Calculated properties

crystal, space group, case, functional, remark, result, lab value
ordered CdSe₀.₆Te₀.₄, R3m, under uniaxial strain of +0.75% in the [0001] direction, r²SCAN, -, calculated min. direct gap 0.560 eV, "CdSe0.6Te0.4 (hexagonal, P63mc): band gap 1.55 eV (film, optical absorption)"
CdSnS₃, R3̄, fixed ZnSnS₃ cell, HSE06+D3(BJ), -, calculated min. direct gap 2.222 eV, -
Sr₂ZnO₂Br₂, C2/m, fixed Sr₂ZnO₂I₂ cell, HSE, -, calculated min. direct gap 4.740 eV, -
Ga₃GeCN₃, Pm, under 1.5 GPa, HSE12, -, calculated min. direct gap 3.704 eV, -
KYF4, P4/mmm, -, CAM-B3LYP, -, calculated min. direct gap 12.32 eV, -
Li4BaSb2, R-3m, on the lattice of Li4BaAs2, LDA, doubtful: the gap is so narrow that the bands may be crossed or inverted, calculated min. direct gap 0.754 eV, -
CsGaH2, Cmcm, -, RS-DDH, -, calculated min. direct gap 1.806 eV, -
Cu2SnO2, C2/c, on the lattice of Cu2PbO2, HSE, -, calculated min. direct gap 2.160 eV, -
MgZn₂F₆, P3̄1m, under 16 GPa, DD-RSH-CAM, -, calculated min. direct gap 12.75 eV, -
SiO₂ (silica), I4₁/amd, fixed GeO₂ cell, HSE, -, calculated min. direct gap 5.954 eV, "unstrained SiO2 (P42/mnm): optical gap 8.75 eV (single crystal, 290 K, optical absorption threshold)"
ordered Mg₀.₄Cd₀.₂Zn₀.₄Te, R3m, -, LDA, -, calculated min. direct gap 1.163 eV, -
ScY2Ga2N5, R3m, on the lattice of ScIn2Ga2N5, MN12-SX, -, calculated min. direct gap 2.751 eV, -
Ba5SSe4, Immm, +1.6% uniaxial strain along [010], DD-RSH-CAM, -, calculated min. direct gap 3.606 eV, -
half-Heusler HfPdSn, -, -, HSE, -, calculated min. direct gap 1.763 eV, -
rutile tin dioxide, -, strained +1.5% in shear between [100] and [001], HSE, -, calculated min. direct gap 2.794 eV, "unstrained SnO2 (P42/mnm): band gap 3.6 eV (300 K, optical)"
ordered AgAlS₀.₅Te₀.₅Se, C2, "(001) biaxial strain, ε = +0.5%", HSE, -, calculated min. direct gap 2.300 eV, -
CuPN₂, I4̄2d, under uniaxial strain of -2.4% in the [001] direction, LDA, -, calculated min. direct gap 2.079 eV, -
CsNaPdH₂, I4mm, -, LDA, -, calculated min. direct gap 0.812 eV, -
PbBr3, C2/m, +3.38% shear strain between [100] and [010], LDA, -, calculated min. direct gap 1.832 eV, -
ordered Hf₀.₅Zr₀.₅O₂, I4̄m2, "(001) biaxial strain, ε = -1.5%", HSE, -, calculated min. direct gap 6.120 eV, -
CsBaF₃, R3c, -, DD-r2SCANH+SOC, -, calculated min. direct gap 10.60 eV, -
CdSn₂I₆, C2/m, -, r2SCAN+SOC, -, calculated min. direct gap 2.064 eV, -
Mg4NbBiN6, Cm, -, HSE, -, calculated min. direct gap 2.777 eV, -
Mg₅ZnO₆, P3̄m1, "+2.25% biaxial strain in (0001), no Poisson relaxation", r²SCAN, -, calculated min. direct gap 4.019 eV, -
Mg₄Sb₂O, I4/mmm, fixed Mg₄Bi₂O cell, GGA-PBEsol, doubtful: the gap is so narrow that the bands may be crossed or inverted, calculated min. direct gap 0.729 eV, -
Ba₃BeN₂O, P4/mmm, -, r²SCAN, -, calculated min. direct gap 0.884 eV, -
TiAs₂O₆Cl₂, P3̄, -, evGW0@r2SCAN, -, calculated min. direct gap 6.079 eV, -
CsZn₂BO₃Cl₂, R32, "-1.5% biaxial strain in (0001), no Poisson relaxation", rSCAN, -, calculated min. direct gap 4.762 eV, -
ordered Mg₀.₇₅Zn₀.₂₅Se, Amm2, "(010) biaxial strain, ε = +1%", r²SCAN, -, calculated min. direct gap 2.627 eV, -
rutile germanium dioxide, P4₂/mnm, -, PBE0, -, calculated min. direct gap 4.415 eV, band gap 4.6 eV (rutile)
In2Al5As6Sb, R3m, -, GW (G0W0 from HSE06), doubtful, calculated min. direct gap 0.814 eV, -
Rb₃YCl₆, R3̄, -, HSE03, -, calculated min. direct gap 6.324 eV; GH 5.43 GPa; polycrystalline Young's modulus (Hill) 14.39 GPa; second-order elastic constant C11 24.65 GPa; second-order elastic constant C12 12.73 GPa; second-order elastic constant C13 8.61 GPa, -